First-principles data

Formula, Symmetry, Case, experiment, Functional, Remark, Result
NaHSO4, P21/c, +1.2% shear strain between [100] and [010], -, MACE-MPA-0+D3(BJ) (machine-learned potential), -, total energy per atom referenced to zero strain 0.123 meV/atom; σ_shear 0.275 GPa
trigonal MoTi3S7Se, P3m1, +1.2% uniaxial strain along [11-20], -, PBE+D3(BJ), -, ⟨ε_⊥⟩ -0.308 %
L10 FeNi, -, -, "Fe0.5Ni0.5 (alloy, Fm-3m): saturation moment per atom 1.56 μB (single crystal, 300 K, disordered, volume magnetization)", PBEsol, -, magnetic moment 1.6 μB per atom
rhombohedral Cu4Ni2Pt, R3m, -, -, EAM (force field), -, softest optical mode frequency at q = 0 (negative if unstable) 40.01 cm-1
monoclinic In3Au, C2/m, -1.5% biaxial strain in the (001) plane, -, PW91, doubtful, avg. Fermi velocity v_F 9.638 10⁵ m/s; total energy per atom referenced to zero strain 1.515 meV/atom
wurtzite MgS, -, -, MgS (Fm-3m): volume 17.61 Å³/atom (diffraction), r2SCAN, -, average volume per atom 23 Å³/atom
cubic Ni20MnSc2C6, Fm-3m, -, -, PBE, -, cell length a 10.47 Å
rhombohedral Bi3SbSe6, R3m, -, -, LDA, without LO-TO splitting, highest-frequency Γ mode without LO–TO splitting 197 cm-1
hexagonal CuS, P63mc, -, CuS (P63/mmc): volume 16.97 Å³/atom (diffraction), PET-OMat-S (machine-learned potential), -, average volume per atom 18 Å³/atom
PbO, -, "sheet, on the lattice of SnO", -, PBEsol, -, electron affinity 1.8 eV
tetragonal Al2Ga3N5, I-4m2, +2% uniaxial strain along [100], "Al0.4Ga0.6N (alloy, wurtzite, P63mc): band gap 4.22 eV (film, 295 K, optical transmission)", LDA, -, calculated smallest direct gap 2.205 eV
PdPtS2, Pmmm, Pmmm order with 33% unlike pairs, -, PBEsol, doubtful: it includes the strain energy of another functional's geometry, ΔE_f -0.4 eV atom⁻¹
rhombohedral NbTaNa2O6, R3, -, -, SevenNet-0 (machine-learned potential), -, softest optical mode frequency at q = 0 (negative if unstable) 72.62 cm-1
orthorhombic Ti3SrBa2O9, Cmmm, +1% biaxial strain in the (001) plane, -, r2SCAN, -, total energy per atom referenced to zero strain 2.472 meV/atom; avg. in-plane stress (+ = tension) 3.422 GPa
dhcp Al, P63/mmc, -, Al (Fm-3m): volume 16.60 Å³/atom (diffraction), PET-OMAD-S (machine-learned potential), -, average volume per atom 16 Å³/atom
rhombohedral Nb3VN4, R-3m, -, -, PET-MAD-S 1.6 (machine-learned potential), -, average volume per atom 10 Å³/atom
WMo3S4Se4, Pm, -, -, GFN1-xTB (tight binding), doubtful: it relaxed to a cell whose proportions differ from the given one's by over 8%, average volume per atom 19 Å³/atom
monoclinic NiPdSi2, P21, -1.5% uniaxial strain along [001], -, optB88-vdW, -, average DOS within approximately ±0.2 eV of the Fermi level 0.314 states/eV per atom
rhombohedral WO2, R3m, -, -, rev-vdW-DF2, -, Hill shear modulus 62.86 GPa; Young's modulus E in the Hill approximation 158.2 GPa; c11 527.9 GPa; c12 174.7 GPa; c13 13.03 GPa
rhombohedral Bi2TeO6, R-3, -, -, PBE+D3(BJ), -, direction-averaged hole mass m_h (harmonic mean) 5.275 m₀
monoclinic Fe2BiSbO6, Cm, +2% biaxial strain in the (100) plane, -, PBE, -, magnetic moment 1.0 μB per atom
TaW3Mo2, Cm, -3% uniaxial strain along [010], -, WC, -, average DOS within approximately ±0.2 eV of the Fermi level 0.419 states/eV per atom
rhombohedral ZnPb3S4, R-3m, at 2 GPa, -, PBEsol, -, cell length a 3.958 Å; lattice constant c 39.49 Å; ρ 7.579 g/cm³; avg. NN distance r_NN 2.780 Å; minimum first-shell distance around Pb 2.885 Å; maximum distance from Pb to its first-shell neighbors 2.912 Å
monoclinic ZrHfO4, P21, +1.2% biaxial strain in the (001) plane, -, PBEsol, -, calculated smallest direct gap 4.161 eV
Pb2SeTe, -, 2D slab, -, HSE03, -, ionization potential (IP) 4.6 eV
W4GeSi7, Amm2, -, -, r2SCAN, -, cell length a 9.128 Å; b-axis lattice constant 4.562 Å; lattice constant c 7.849 Å; ρ 10.21 g/cm³; avg. NN distance r_NN 2.592 Å; minimum first-shell distance around Si 2.578 Å
orthorhombic InSc2YN4, Pmm2, +2% biaxial strain in the (001) plane, -, PBEsol, -, maximum distance from Y to its first-shell neighbors 2.391 Å; out-of-plane strain normal to (001) -1.039 %
monoclinic Sn11Si, Cm, -, -, r2SCAN, -, average volume per atom 34 Å³/atom
tetragonal InPdAu2, P4/mmm, "-3% biaxial strain in the (001) plane, other dimensions held", -, LDA, -, average DOS within approximately ±0.2 eV of the Fermi level 0.390 states/eV per atom; avg. Fermi velocity v_F 7.558 10⁵ m/s; total energy per atom referenced to zero strain 35.30 meV/atom; avg. in-plane stress (+ = tension) -12.01 GPa
trigonal Zr2Hf2S3Se5, P3m1, +2% biaxial strain in the (0001) plane, -, HSE06@PBE, -, calculated smallest direct gap 2.043 eV
tetragonal ZnCa2O2Cl2, I4/mmm, at 15 GPa, -, PBEsol+D3, without LO-TO splitting, highest-frequency Γ mode without LO–TO splitting 756 cm-1
rhombohedral LiAgCl2, R-3m, -, -, PBE, -, conduction-band effective mass 0.39 m₀